{"compound": "Ti2NbAl9", "space_group": "Fmmm", "method": "r2SCAN", "formation energy [eV/atom]": -0.45}
{"compound": "orthorhombic MgGeAsP", "space_group": "#24", "method": "r2SCAN", "atomic volume [Å^3/atom]": 23.3}
{"compound": "tetragonal ZrV2N", "space_group": "#129", "method": "r2SCAN", "density ρ [g/cm3]": 6.603, "average nearest-neighbor distance [Å]": 2.209, "unit-cell parameter a [Å]": 3.204, "length of lattice vector c [Å]": 10.15, "first-shell ⟨d⟩ at the V site [Å]": 2.569}
{"compound": "tetragonal Pd7In", "space_group": "#139", "system": "uniaxial [100] strain of +3%, laterally clamped", "method": "PET-MAD-S 1.6 (machine-learned potential)", "lowest optical phonon frequency at Γ (imaginary shown as negative) [cm^-1]": 83.17}
{"compound": "tetragonal Ga2AlP2As", "space_group": "#119", "method": "PBEsol", "compression modulus [GPa]": 81}
{"compound": "cubic LaPd4Zn", "space_group": "#216", "method": "PBEsol", "compression modulus [GPa]": 135}
{"compound": "hexagonal NbPdGe", "space_group": "#186", "method": "HSE06", "electronic density of states near the Fermi level (within about 0.2 eV) [states/eV per atom]": 0.389}
{"compound": "trigonal HfZrTi2S8", "space_group": "#156", "system": "-1% axial strain in the [11-20] direction", "method": "r2SCAN+D3(BJ)", "mean transverse strain ε_trans [%]": 0.181}
{"compound": "tetragonal AlSb", "space_group": "#136", "system": "-1% axial strain in the [110] direction", "method": "r2SCAN", "remark": "without LO-TO splitting", "top zone-centre optical mode [cm^-1]": 334, "experiment": "unstrained AlSb (F-43m): highest zone-centre phonon = 319 cm⁻¹ (infrared reststrahlen reflectivity)"}
{"compound": "K2SrGeCl6", "space_group": "R3", "method": "evGW0@PBEsol", "calculated band gap Eg [eV]": 6.14}
{"compound": "monoclinic Si3C2", "space_group": "#8", "system": "under biaxial strain of +1.6% in the (001) plane", "method": "PBEsol", "electronic density of states near the Fermi level (within about 0.2 eV) [states/eV per atom]": 0.157, "E_strain [meV/atom]": 5.080, "average in-plane stress (tensile positive) [GPa]": 4.239}
{"compound": "tetragonal LaCo2SnSi", "space_group": "#107", "method": "mBEEF", "remark": "doubtful: it includes the strain energy of another functional's geometry", "formation energy [eV/atom]": -0.49}
{"compound": "orthorhombic Co2C", "space_group": "#58", "method": "PBEsol", "atomic volume [Å^3/atom]": 8.8, "experiment": "volume = 9.38 Å³/atom (diffraction)"}
{"compound": "Sc3AlN4", "space_group": "Pm-3m", "method": "MACE-MPA-0 (machine-learned potential)", "atomic volume [Å^3/atom]": 10.9}
{"compound": "rhombohedral LaTeF", "space_group": "#166", "method": "SevenNet-0 (machine-learned potential)", "atomic volume [Å^3/atom]": 28.5}
{"compound": "monoclinic CaZn2Ge2", "space_group": "#12", "method": "HSE06", "electronic density of states near the Fermi level (within about 0.2 eV) [states/eV per atom]": 0.104}